* Ir3Si2 [P-3m1]: RPA@r²SCAN ΔEf -0.58 eV per atom
* TiFeNiAl [F-43m]: PBEsol+DMFT largest paramagnetic-state d-shell local moment at long times 0.497 Bohr magnetons, largest equal-time local magnetic moment of any d shell 1.721 Bohr magnetons, effective mass enhancement 1.606
* TiIrCoAl [F-43m], at 16 GPa: WC calculated band gap 0.00 eV
* MgHg2S3 [Immm], on the lattice of MgCd2S3: HSE06 hybrid DFT calculated band gap 0.00 eV
* Gd2MnFe2 [Immm], at 5 GPa: PBEsol+DMFT largest paramagnetic-state d-shell local moment at long times 0.619 Bohr magnetons, largest equal-time local magnetic moment of any d shell 2.149 Bohr magnetons, effective mass enhancement 1.683
* YScGaN3 [P3m1]: DFT (PBEsol) bulk modulus K 195 GPa
* L10 VPt: HSE06 hybrid DFT (remark: without LO-TO splitting) ω_max(Γ) 242 cm-1
* ZnCd3STe3 [R3m]: HSE06 hybrid DFT calculated band gap 1.14 eV
* CaZn3V2O8 [R-3m]: DFT (PBEsol) bulk modulus K 157 GPa
* Tl2GeCl5Br [I4mm]: PET-OMAD-S (machine-learned potential) isotropic shear modulus μ (Hill approximation) 8.32 GPa, Hill Young's modulus EH 21.68 GPa, C11 31.66 GPa, C12 9.73 GPa, C13 14.14 GPa, C33 25.32 GPa
* Rb2AuCl [Fm-3m], on the lattice of Cs2AuCl: HSE06 hybrid DFT calculated band gap 3.82 eV
* B2 RhMn: DFT-LDA near-Fermi-level density of states (DOS, window half-width ≈ 0.2 eV) 0.834 states/eV per atom, Fermi velocity averaged over the Fermi surface 3.934 10⁵ m/s, spin polarisation of the electronic states near the Fermi level 73.30 %, maximum local spin moment 3.319 Bohr magnetons [experiment: RhMn (tetragonal CuAu (L1_0) type, P4/mmm): ordered moment 2.3 μB (for Mn, 77 K, neutron diffraction)]
* Ti2PtNiGe2 [R3m], -2% uniaxial strain along [0001]: r2SCAN meta-GGA (remark: without LO-TO splitting) ω_max(Γ) 306 cm-1
* ZnV2O6 [C2], +1.5% biaxial strain in the (100) plane, other dimensions held: HSE06 hybrid DFT calculated minimum direct energy gap 4.168 eV [experiment: unstrained ZnV2O6 (C2/m): smallest direct gap 2.6 eV (powder, diffuse reflectance)]
* Ir3Zn [Cmmm]: r2SCAN meta-GGA average volume per atom 14.0 Å³/atom
* SrThF6 [Fm-3m]: HSE06 hybrid DFT electron band mass 0.66 m0
* Ga6N5As [P31m]: DFT (PBEsol) average volume per atom 12.8 Å³/atom
* Pd3Rh [Pm-3m]: MACE-MPA-0 (machine-learned potential) minimum optical phonon frequency ω_min at the Γ point (imaginary modes negative) 131.3 cm-1
* Zr4PtCu [Cmmm]: DFT (PBEsol) bulk modulus K 135 GPa
* Mg4Si3GeN8 [P1], +2.4% uniaxial strain along [010], other dimensions held: r2SCAN meta-GGA calculated minimum direct energy gap 4.452 eV
* K2YBiS4 [P2/m], +1.5% uniaxial strain along [100]: HSE06 hybrid DFT minimum optical phonon frequency ω_min at the Γ point (imaginary modes negative) 48.47 cm-1
* cuprous chromite [Cmcm], at 4.5 GPa: DFT (PBEsol) lattice parameter a 2.923 angstrom, length of lattice vector b 4.820 angstrom, unit-cell edge length c 11.51 angstrom, ρ 6.042 g/cm3, nearest-neighbor distance averaged over all atoms 1.858 angstrom, shortest O–X distance (X in the first shell) 1.826 angstrom
* sodium bisulfide [I4/m], +1.2% biaxial strain in the (001) plane: PBEsol+D3 average volume per atom 16.2 Å³/atom
* Rb2SnH6 [Fm-3m]: AM05 (remark: doubtful: it includes the strain energy of another functional's geometry) ΔEf -0.08 eV per atom
* MgCd2Hg2Se5 [I-4m2], -3.6% uniaxial strain along [110]: MACE-MPA-0 (machine-learned potential) average volume per atom 29.8 Å³/atom
* monocalcium aluminate [P21/m], +2.4% uniaxial strain along [100]: DFT (PBEsol) calculated band gap 5.08 eV
* 2H-tantalum(IV) sulfide [P63/mmc], +3% uniaxial strain along [11-20]: rVV10 (remark: without LO-TO splitting) ω_max(Γ) 382 cm-1 [experiment: unstrained TaS2 (2H, P63/mmc): highest zone-centre phonon 400 cm⁻¹ (Raman spectroscopy)]
* TaV2N3 [P4/mmm], on the lattice of TaNb2N3: HSE06 hybrid DFT net magnetization 0.58 μ_B/atom
* TaMoN2 [Pmma]: DFT (PBEsol) elastic Debye temperature θD 615.1 K
* B7N4P3 [I-4m2]: DFT (PBEsol) ΔEf -0.56 eV per atom
* SrPtGe3 [I4mm]: DFT (PBEsol) near-Fermi-level density of states (DOS, window half-width ≈ 0.2 eV) 0.320 states/eV per atom
* ScRhPt2 [P4/mmm], +1% uniaxial strain along [100]: DFT (PBEsol) (remark: without LO-TO splitting) ω_max(Γ) 246 cm-1